Simulation summary

When CsKSn2O3 in C2 is calculated with MACE-MPA-0+D3(BJ) (machine-learned potential), the atomic volume is 24.5 Å³ per atom.

We ran r²SCAN on IGZO in R3m, rhombohedral (+2% strain applied along the [0001] axis) and found that its atomic volume is 11.7 Å³ per atom.

We ran HSE06+D3(BJ) on Hf3SSe2Te3 in P3m1, trigonal and found that its atomic volume is 25.4 Å³ per atom.

We ran PBEsol+U on ZnAg2SiS2Se2 in C2, monoclinic and found that its atomic volume is 21.5 Å³ per atom.

Experimentally, unstrained BaO2 (I4/mmm) has a volume of 16.52 Å³/atom (diffraction). We ran GGA-PBEsol on tetragonal barium peroxide (-2% strain applied along the [100] axis) and found that its atomic volume is 15.9 Å³ per atom.

When PbCo2La2Si in P4mm, tetragonal is calculated with r2SCAN+rVV10, the atomic volume is 22.7 Å³ per atom.

When Ga2NiSe4 in P-42m, tetragonal is calculated with PET-OMat-S (machine-learned potential), the atomic volume is 23.9 Å³ per atom.

We ran r²SCAN on Ga2AlAg3O6 in C2/m, monoclinic and found that its atomic volume is 11.6 Å³ per atom.

We ran r2SCAN-L on Cs2TeCl4I2 in I4/m, tetragonal and found that its atomic volume is 36.7 Å³ per atom.

When Rh2RuSc3 in P-3m1, trigonal is calculated with LDA, the atomic volume is 15.6 Å³ per atom.

When CuNb2CS2 in P3m1, trigonal (-1.5% equibiaxial strain in (11-20)) is calculated with PET-OMat-S (machine-learned potential), the atomic volume is 14.7 Å³ per atom.

When CuPdRuNb in Pmmm, orthorhombic is calculated with HSEsol, the atomic volume is 13.8 Å³ per atom.

When PtCo2FeN in P4/mmm, tetragonal is calculated with TM, the atomic volume is 10.9 Å³ per atom.

Measurements on AgNCO (P21/m) find a volume of 14.89 Å³/atom (diffraction). When AgNCO in P2_1/m, monoclinic is calculated with LDA, the atomic volume is 13.3 Å³ per atom.

We ran r2SCAN+rVV10 on BaPdNiGa in R3m and found that its atomic volume is 22.0 Å³ per atom.

We ran r²SCAN on Al2Cs2Sb2S in C2/m, monoclinic and found that its atomic volume is 34.3 Å³ per atom.